Simulation summary

Crystal; Space group; System; Functional; Remark; V/N [Å3/atom]; observed
Pb3Ru4Si; R3; -; DFT (r2SCAN); -; 17.7; -
CsF6Tl2V; R-3; -; PBE+U; -; 22.8; -
Co2Fe4P6Pr; Cmcm; -; DFT (PBE); -; 12.8; -
Si (silicon); -; -; PET-OMat-S (machine-learned potential); -; 20.4; volume 20.02 Å³/atom (diffraction)
γ-HMnO2; P21/c; at 16 GPa; DFT (PBEsol); -; 7.2; HMnO2 (P21/c) at ambient pressure: volume 8.45 Å³/atom (diffraction)
zinc-blende Si0.5Ge0.5; -; -; revTPSS; -; 21.5; -
Al2V; I4/mmm; -; DFT (PBEsol); not the ground state; 14.5; -
cubic perovskite potassium niobium oxide; -; -; DFT (PBE); -; 13.0; KNbO3 (P4mm): volume 12.98 Å³/atom (diffraction)
TiSi2O6; C222; -2.4% uniaxial strain along [010]; PET-OMat-S (machine-learned potential); -; 15.9; -
ordered Hf0.5Ti0.5VS4; Cmm2; -; AM05; doubtful; 18.7; -
BN4Sc3; R-3m; -; DFT (r2SCAN); -; 9.9; -
RuCo4Cu; C2/m; +2.4% uniaxial strain along [100]; MACE-MPA-0 (machine-learned potential); -; 11.9; -